## Al3Ge2 (P4/mbm)
MS2 results
remark: doubtful
DOS near EF (about ±0.2 eV): 0.423 states/eV per atom

## trigonal HfRuN2 (#156)
r2SCAN+rVV10 results
remark: doubtful: it includes the strain energy of another functional's geometry
ΔEf: -0.6 eV atom⁻¹

## 1T-SnSe2 (#164), -0.75% axial strain in the [1-100] direction
PBE+D3(BJ) results
average transverse strain: 0.246 %

## monoclinic GaAl5PSb4As (#6), +1.5% (100) biaxial strain, out-of-plane dimension fixed
DFT-PBE results
hole effective mass (harmonic mean over directions): 0.139 m_e
strain energy: 4.938 meV per atom
avg. in-plane stress (+ = tension): 1.896 GPa

## monoclinic Cd2Zn3Se2Te3 (#8)
SevenNet-l3i5 (machine-learned potential) results
ΔEf: -0.5 eV atom⁻¹

## β-Cu2HgI4 (I-42m), -2.4% biaxial strain in the (100) plane
DFT-PBEsol results
calculated Eg: 0.6 eV
experimental value: Cu2HgI4 (I-42m): band gap = 1.96 eV (film, optical measurement)

## Cs2LiGaH4F2 (C2/m), -2% uniaxial strain along [001]
HSE06@PBE results
calculated Eg: 3.6 eV

## trigonal VPt2Se4Te2 (#164)
DFT (LDA) results
DOS near EF (about ±0.2 eV): 0.508 states/eV per atom
spin polarisation in the vicinity of the Fermi level: 69.61 %
maximum spin magnetic moment on a single atom: 1.497 μ_B

## tetragonal CuAlSiSe4 (#82), -3% (001) biaxial strain
B3LYP results
calculated smallest valence-to-conduction band gap at the same k-point: 3.172 eV

## In2SeS, 2D form, uniaxial ε = +4.8% along the shortest lattice translation
PBE+D3 results
remark: doubtful
conduction band minimum below the vacuum level: 4.8 eV

## wurtzite GaP
HSE06@PBE results
calculated smallest valence-to-conduction band gap at the same k-point: 2.136 eV
experimental value: GaP (P63mc): band gap = 2.19 eV (nanostructure, film, 10 K, photoluminescence excitation)

## InGa5As6 (P3m1), -3% uniaxial strain along [0001], other dimensions held
PBEsol0 results
calculated smallest valence-to-conduction band gap at the same k-point: 1.533 eV

## Mg5HgTe6 (P3m1)
DFT-PBE results
theoretical density: 4.316 g/cm^3
average nearest-neighbor distance: 2.825 angstrom
lattice constant a: 4.626 angstrom
length of lattice vector c: 22.58 angstrom
⟨d⟩ from the Mg site to its 4 NNs: 2.822 angstrom

## trigonal MgZnSe2 (#156), -0.8% (0001) biaxial strain
DFT-PBEsol results
remark: without LO-TO splitting
ω_max(Γ): 294 1/cm

## tetragonal TiCoCu2 (#99)
MACE-MPA-0 (machine-learned potential) results
ΔEf: -0.1 eV atom⁻¹

## orthorhombic MnCoNi2 (#47)
SevenNet-l3i5 (machine-learned potential) results
incompressibility: 162 GPa